First-principles data

cubic CdTe, at the lattice parameters of HgTe / PBEsol (remark: without LO-TO splitting) / highest Γ-point phonon frequency 140 cm-1; vs expt.: unstrained CdTe (F-43m): highest zone-centre phonon = 141 cm⁻¹ (Raman scattering)
ScTaO4 [Cmmm] / MACE-MPA-0 (machine-learned potential) (remark: without LO-TO splitting) / highest Γ-point phonon frequency 774 cm-1
Pt<sub>3</sub>Zn<sub>2</sub>Al [P4/mmm] / PET-OMat-S (machine-learned potential) (remark: without LO-TO splitting) / highest Γ-point phonon frequency 336 cm-1
BaAlSi [P-6m2], ε<sub>biax</sub> = -1.5% in the (0001) plane / PET-OMAD-S (machine-learned potential) (remark: without LO-TO splitting) / highest Γ-point phonon frequency 431 cm-1
CuInSn<sub>2</sub>P<sub>4</sub> [I-4] / PET-MAD-S 1.6 (machine-learned potential) (remark: without LO-TO splitting) / highest Γ-point phonon frequency 334 cm-1
Ca2TeO5 [C2/c] / SevenNet-0 (machine-learned potential) (remark: without LO-TO splitting) / highest Γ-point phonon frequency 686 cm-1
YGaO3 [R-3c] / MACE-MPA-0 (machine-learned potential) (remark: without LO-TO splitting) / highest Γ-point phonon frequency 684 cm-1
BeMg<sub>2</sub>S<sub>2</sub>Se [P3m1] / MACE-MPA-0 (machine-learned potential) (remark: without LO-TO splitting) / highest Γ-point phonon frequency 553 cm-1
ordered CdSe<sub>0.5</sub>Te<sub>0.5</sub> [R3m], +2% (0001) biaxial strain, out-of-plane dimension fixed / bond-order (force field) (remark: without LO-TO splitting) / highest Γ-point phonon frequency 205 cm-1
smithsonite (ZnCO<sub>3</sub>), P = 10 GPa / PBEsol (remark: without LO-TO splitting) / highest Γ-point phonon frequency 1450 cm-1; vs expt.: ZnCO3 (R-3c) at ambient pressure: highest zone-centre phonon = 1408 cm⁻¹ (powder, Raman)
LiAgCl2 [R-3m], -1.6% uniaxial strain along [1-100] / optB88-vdW (remark: without LO-TO splitting) / highest Γ-point phonon frequency 299 cm-1
Fe2P-type BaI<sub>2</sub> / PBE+D3(BJ) (remark: without LO-TO splitting) / highest Γ-point phonon frequency 110 cm-1